hybrid DFT (HSE06) predicts that Cs2NiBrCl5 in I4mm, #107 (+1.2% (001) biaxial strain) has a lattice parameter along the a axis of 7.555 angstrom, a c lattice constant of 10.16 angstrom, a calculated density of 3.330 g cm⁻³, a mean NN distance of 2.571 angstrom, a distance from bromine to the closest atom in its first coordination shell of 2.378 angstrom and a longest Br–X distance (X = first-shell neighbor) of 2.378 angstrom. DFT (r2SCAN) gives CuCo2Al3 in I4/mmm, #139 an average volume per atom of 11.8 Å^3/atom. DFT (r2SCAN) predicts that BaYAlO4 in Imma has an average volume per atom of 14.6 Å^3/atom. DFT-PBEsol gives Pt5Ni2Ge4 in P3m1, #156 a ΔHf of -0.31 eV/atom. DFT (r2SCAN) predicts that SnGe8C in R3m, #160 has a ΔHf of 0.33 eV/atom. Experiment gives IF5 (C2/c) a density of 3.678 g/cm³ (273.15 K). HSE06+D3 gives IF5 (iodine pentafluoride) in Cmc21, #36 a lattice parameter along the a axis of 6.658 angstrom, a lattice constant b of 7.162 angstrom, a c lattice constant of 8.552 angstrom, a calculated density of 3.614 g cm⁻³, a mean NN distance of 1.863 angstrom and a distance from iodine to the closest atom in its first coordination shell of 1.816 angstrom. GW (G0W0 from r2SCAN) gives Pb2ZnS2Se in Cmc21 (-1.5% biaxial strain in the (001) plane, other dimensions held) a calculated band gap Eg of 1.39 eV. Experimentally, Ba2MgMoO6 (Fm-3m) has a band gap of 2.7 eV (powder, diffuse reflectance). hybrid DFT (HSE06) gives Ba2MgMoO6 in Fm-3m, #225 a calculated band gap Eg of 3.42 eV. MS-PBEl gives NbRuCoIr in F-43m, #216 a ΔHf of 0.03 eV/atom. PBEsol+DMFT predicts that Fe3CoPtNi7 in Pmmm, #47 has a largest persistent d-electron local moment in the paramagnet of 2.590 μ_B and a largest instantaneous d-shell moment m_inst of 2.793 μ_B. r2SCAN+rVV10 predicts that Sn4H8N2S2 in C2/c, #15 has a calculated density of 3.654 g cm⁻³, a mean NN distance of 1.769 angstrom, a lattice parameter along the a axis of 14.27 angstrom, a lattice constant b of 5.559 angstrom, a c lattice constant of 13.34 angstrom and a conventional-cell β of 98.90 °. SevenNet-0 (machine-learned potential) predicts that Rh3PtAl4 in Pmmm, #47 (remark: doubtful: it relaxed to a cell whose proportions differ from the given one's by over 8%) has a G_Hill of 36.71 GPa, a VRH Young's modulus of 103.7 GPa, a Poisson's ratio (Voigt–Reuss–Hill average) of 0.413, a polycrystalline longitudinal sound velocity of 5.179 km s⁻¹, a S-wave velocity of the polycrystalline material of 1.997 km s⁻¹ and a θD from elastic constants of 281.1 K. DFT (r2SCAN) gives SrRuS3 in Pnma, #62 a net magnetic moment μ of 0.40 Bohr magnetons per atom. rev-vdW-DF2 predicts that PdS2Br6 in P-1 has a ΔHf of -0.38 eV/atom. hybrid DFT (HSE06) predicts that Hf4Fe4Cu2Rh2AlIn3 in Fmm2, #42 has a net magnetic moment μ of 0.33 Bohr magnetons per atom. vdW-DF2 predicts that AlGeSb in P-3m1, #164 has a calculated band gap Eg of 0.00 eV.